Calculated properties

| Crystal | Space group | System | Method | Remark | Result | experiment |
|---|---|---|---|---|---|---|
| W2Co3Ir | R-3m | - | PET-OMat-S (machine-learned potential) | - | compression modulus 254 GPa | - |
| SiO2 | P21, #4 | - | r²SCAN | - | volume per atom 14.9 Å3/atom | SiO2 (P3121): volume = 12.62 Å³/atom (diffraction) |
| Ni2GaBi | Pmn21 | (100) surface, 6.1 Å film | vdW-DF-C09 | - | E_vac − E_F 4.33 eV | - |
| PtCo2Fe3 | P2/m, #10 | - | GGA-PBE | - | volume per atom 12.5 Å3/atom | - |
| CdF2 | - | (111) film, about 10 Å thick, with Cl for the outermost F | GGA-PBE | - | electron affinity χ 5.29 eV | - |
| MgCdTe2 | P3m1 | (11-20) surface, 9.2 Å film | LDA | - | electron affinity χ 3.93 eV | - |
| NbSe2 | P63/mmc, #194 | - | LDA | - | volume per atom 20.0 Å3/atom | volume = 21.44 Å³/atom (diffraction) |
| MoWCa2O8 | C2, #5 | Zn_Ca (site 1 of 2), site fraction 1/4 | GGA-PBE | - | a-axis lattice constant 7.399 angstrom; cell length b 11.59 angstrom; c-axis length 5.224 angstrom; average distance from the dopant site to its 8 nearest neighbors 2.485 angstrom; change in average atomic volume -1.915 % | - |
| MoNbSe3Te | P3m1, #156 | neutral Vac_Mo, relative to the pure elements, supercell of 24 atoms | rev-vdW-DF2 | - | E_f 4.86 eV | - |
| Ta3VZr4C4N4 | P3m1 | - | GGA-PBEsol | doubtful | highest spin moment of any atom 0.164 Bohr magnetons | - |
| AgSO3F | C2/m, #12 | - | SevenNet-l3i5+D3(BJ) (machine-learned potential) | - | min. optical phonon freq. at Γ (imag. as negative) 17.02 cm^-1 | - |
| wurtzite ZnS | P63mc | (10-10) surface, 16.4 Å film | PBE+D3 | - | calculated minimum vertical band gap 2.318 eV | bulk ZnS (2H, P63mc): band gap = 3.91 eV (2 K, gap at Gamma) |
| ZnCa4O5 | I4/m, #87 | (110) slab, t_film = 10.6 Å | GGA-PBE | - | calculated energy band gap 2.23 eV | - |
| ScZr3B2C4 | Amm2, #38 | - | GGA-PBEsol | - | calculated energy band gap 0.00 eV | - |
| Sn3SiO8 | Immm, #71 | neutral Vac_Sn (site 2 of 2), relative to the pure elements, supercell of 36 atoms | GGA-PBEsol | doubtful | E_f 10.84 eV | - |
| monoclinic CoGe | - | - | MACE-MPA-0 (machine-learned potential) | - | volume per atom 13.2 Å3/atom | - |